* Al4AsSb3 in R3m, Sn_Sb center (site 3 of 3), under +3% of biaxial strain in the (0001) plane ({111} on the underlying cubic axes), 1 in 12: DFT-PBEsol lattice constant a 4.399 Å, lattice constant c 41.35 Å, mean distance from the doped site to its 4 nearest neighbours 2.668 Å, change in volume per atom 0.476 %
* As2BaCoFe in I-4m2, Mo_Fe center, 1 in 5: DFT-PBE lattice constant a 3.964 Å, lattice constant c 12.88 Å, mean distance from the doped site to its 4 nearest neighbours 2.450 Å, change in volume per atom 2.052 %
* IrO4Ru in Cmmm, Cl_O center (next to 2 Ir and 1 Ru), under -1.5% of biaxial strain in the (100) plane ({110} on the underlying tetragonal axes), 1 in 16: DFT-PBEsol lattice constant a 6.232 Å, lattice constant b 6.616 Å, lattice constant c 3.087 Å, mean distance from the doped site to its 3 nearest neighbours 2.190 Å, change in volume per atom 3.739 %
* HfO8Ti2V in P2, Sb_Hf center, 1 in 4: DFT-PBEsol lattice constant a 4.599 Å, lattice constant b 5.510 Å, lattice constant c 4.967 Å, mean distance from the doped site to its 6 nearest neighbours 2.007 Å, change in volume per atom -0.081 %
* As2Li2Mg3S in P4/mmm, I_S center, 1 in 4: DFT-PBE lattice constant a 3.932 Å, lattice constant c 9.681 Å, mean distance from the doped site to its 6 nearest neighbours 2.912 Å, change in volume per atom 3.183 %
* BN in F-43m: DFT-PBE lattice constant a 3.626 Å, density 3.459 g/cm³, mean distance to the nearest neighbour 1.570 Å, mean distance from B to its 4 nearest neighbours 1.570 Å; vs observed: a = 3.616 Å (cubic, 300 K), density = 3.5 g/cm³ (cubic (zincblende), X-ray lattice constant)
* GeSe, 2D sheet: DFT-PBE lattice constant a 3.976 Å, lattice constant b 4.252 Å, height between the outermost atoms 2.620 Å
* MgO3Si ilmenite: DFT-r2SCAN lattice constant a 4.730 Å, lattice constant c 13.54 Å, density 3.813 g/cm³, mean distance to the nearest neighbour 1.810 Å, shortest distance between two atoms 1.764 Å; vs observed: a = 4.728, c = 13.559 Å (ilmenite type), density = 3.8 g/cm³ (ilmenite, 298 K)
* AsGa3PSb in P3m1: DFT-PBEsol lattice constant a 4.062 Å, lattice constant c 9.958 Å
* Ge7Si5 in P3m1, B_Si center (site 4 of 5), 1 in 15: DFT-r2SCAN lattice constant a 3.879 Å, lattice constant c 19.35 Å, mean distance from the doped site to its 4 nearest neighbours 2.116 Å, change in volume per atom -2.468 %
* β1-NiZn in P4/mmm: DFT-PBEsol lattice constant a 2.669 Å, lattice constant c 3.233 Å, density 8.946 g/cm³, mean distance to the nearest neighbour 2.485 Å, mean distance from Ni to its 12 nearest neighbours 2.546 Å; vs observed: a = 2.751, c = 3.211 Å (tetragonal)
* ScSiZn in P-6m2, Ti_Sc center, 8.33% Ti: DFT-PBE lattice constant a 4.180 Å, lattice constant c 3.240 Å, mean distance from the doped site to its 12 nearest neighbours 2.878 Å, change in volume per atom -1.339 %
* Sn in Cmcm: DFT-PBEsol lattice constant a 4.617 Å, lattice constant b 7.980 Å, lattice constant c 7.576 Å, density 5.650 g/cm³, mean distance to the nearest neighbour 2.827 Å, mean distance from Sn to its 4 nearest neighbours 2.830 Å; vs observed: Sn (phase not stated): density = 7.3 g/cm³ (293 K, higher of two allotrope values)
* Br2LaZr in R3m: PBE+D3(BJ) lattice constant a 3.689 Å, lattice constant c 29.36 Å, density 5.616 g/cm³, mean distance to the nearest neighbour 2.912 Å, mean spacing of the layers 9.785 Å
* HfO6Pb2Ti in P4mm: DFT-PBEsol lattice constant a 5.631 Å, lattice constant c 4.187 Å, density 9.215 g/cm³, mean distance to the nearest neighbour 2.045 Å, mean distance from Pb to its 8 nearest neighbours 2.693 Å
* Hg4Te5Zn in Cm, As_Te center (site 5 of 5), 1 in 15: DFT-PBE lattice constant a 7.996 Å, lattice constant b 4.620 Å, lattice constant c 19.03 Å, mean distance from the doped site to its 4 nearest neighbours 2.612 Å, change in volume per atom -1.767 %
* AsAu3S3 in R3c: DFT-PBEsol lattice constant a 10.55 Å, lattice constant c 8.975 Å, density 8.771 g/cm³, mean distance to the nearest neighbour 2.308 Å, mean distance from As to its 3 nearest neighbours 2.347 Å
* NbSTe3W in P3m1: rev-vdW-DF2 lattice constant a 3.474 Å, lattice constant c 13.76 Å
* Ge2Si2TiZr in C2: DFT-r2SCAN lattice constant a 5.054 Å, lattice constant b 8.665 Å, lattice constant c 5.104 Å, density 5.819 g/cm³, mean distance to the nearest neighbour 2.638 Å, β of the conventional cell 119.6 °
* orthorhombic Br3CsPb: DFT-PBEsol lattice constant a 9.690 Å, lattice constant b 4.545 Å, lattice constant c 16.67 Å, density 5.246 g/cm³, mean distance to the nearest neighbour 3.085 Å, shortest distance between two atoms 2.855 Å; vs observed: a = 5.874 Å (perovskite, on the paper's own axes), density = 4.87 g/cm³ (orthorhombic, 300 K)
* Al4CdO8Zn in F-43m, Ga_Cd center, 1 in 4: DFT-PBE lattice constant a 8.315 Å, mean distance from the doped site to its 4 nearest neighbours 1.892 Å, change in volume per atom -0.777 %
* GaIn3P4 in R3m, Ge_Ga center, 1 in 4: DFT-PBE lattice constant a 4.157 Å, lattice constant c 40.48 Å, mean distance from the doped site to its 4 nearest neighbours 2.499 Å, change in volume per atom 0.770 %
* CdSnF6 in R-3, under +3% of biaxial strain in the (0001) plane: DFT-PBE lattice constant a 5.812 Å, lattice constant c 14.47 Å; vs observed: unstrained CdSnF6 (R-3): a = 5.37, c = 14.47 Å (diffraction)
* cubic BaSnO3 in Pm-3m: DFT-PBE lattice constant a 4.181 Å; vs observed: a = 4.116 Å (cubic)